Computed values

When Al3Mo4Sc2C3 in Cmcm ((001) in-plane biaxial strain of -0.8%) is calculated with SevenNet-0 (machine-learned potential), the E_strained − E_unstrained is 1.150 meV per atom and the mean in-plane stress (negative in compression) is -1.599 GPa.
We ran DFT (PBE) on MoNb3N4 in Pm-3m and found that its shear modulus (VRH average) is 109.5 GPa, its E_VRH is 294.4 GPa, its elastic stiffness c11 is 636.4 GPa, its elastic stiffness c12 is 152.8 GPa, its elastic stiffness c44 is 60.31 GPa and its ν_VRH is 0.344.
We ran DFT (PBEsol) on VC in P-6m2 (-1% biaxial strain in the (0001) plane) (remark: without LO-TO splitting) and found that its top zone-centre optical mode is 564 cm⁻¹.
When NiCoB2 in Pmn21 is calculated with PET-OMat-S (machine-learned potential), the E_form is -0.3 eV atom⁻¹.
We ran DFT (PBE) on RuPd3 in Pm-3m (remark: without LO-TO splitting) and found that its top zone-centre optical mode is 212 cm⁻¹.
Experiment gives Mg0.5Zn0.5O (alloy, P63mc) a band gap of 4.5 eV (film). When ordered Mg0.5Zn0.5O in C2/m is calculated with DFT (LDA), the calculated energy band gap is 2.0 eV.
We ran DFT (PBE) on Y2SrSi2 in P4mm and found that its average volume per atom is 37 A^3/atom.
We ran DFT (r2SCAN) on Zr2SrBaO6 in P4/mmm (remark: doubtful: it includes the strain energy of another functional's geometry) and found that its E_form is -3.6 eV atom⁻¹.